Calculated properties

Crystal; Symmetry; System; Theory; Remark; Result; observed
As2 B1 In3 P2; Pm, #6; -; DFT-PBEsol; -; "density 5.163 g/cm³; mean distance to the nearest neighbour 2.319 Å; lattice constant a 6.926 Å; lattice constant b 3.991 Å; lattice constant c 7.004 Å; β of the conventional cell 109.6 °"; -
O9 Pb3 Sn1 Ti2; Cmm2, #35; -; PBE+U; -; volume 14 Å³ per atom; -
As2 O2 V1 Y2; P-6m2, #187; at 2.5 gigapascals; DFT-PBE; -; net magnetic moment 0.3 μB per atom; -
CrCl2; Pnn2; -; optB88-vdW; -; formation energy -1.3 eV per atom; CrCl2 (orthorhombic, Pnnm): formation enthalpy = -94.5 kcal/mol (298 K)
alpha-BiB3O6; -; +0.75% (100) biaxial strain; mBJ; -; mean electron effective mass 1.24 electron masses; -
Nb1 S4 W1; -; ultrathin sheet; DFT-PBE; -; density of states within about 0.2 eV of the Fermi level 0.452 states/eV per atom; -
Co1 Cu1 Pt1; P3m1, #156; -; optB88-vdW; not the ground state; "density of states within about 0.4 eV of the Fermi level 1.077 states/eV per atom; largest spin moment on one atom 1.751 μB"; -
3R-NbS2; R3m, #160; -; PBE+D3(BJ); -; volume 18 Å³ per atom; -
LaIr2Si2; P4/nmm; +1% uniaxial strain along [001]; PET-MAD-S 1.6 (machine-learned potential); -; volume 18 Å³ per atom; unstrained LaIr2Si2 (I4/mmm): volume = 17.18 Å³/atom (diffraction)
NbTi2Si6; C222; -; DFT-PBE; -; "density 4.575 g/cm³; mean distance to the nearest neighbour 2.576 Å; lattice constant a 4.768 Å; lattice constant b 8.231 Å; lattice constant c 6.606 Å; mean distance from the Ti site to its 10 nearest neighbours 2.688 Å"; -
Ni2 Pt1 Si8 Ti1; Cmmm, #65; -; revPBE; doubtful: it includes the strain energy of another functional's geometry; formation energy -0.2 eV per atom; -
Ba3 O9 Sn1 Ti2; Cmmm, #65; ε_[100] = -2.4%, uniaxial; DFT-PBE; -; volume 13 Å³ per atom; -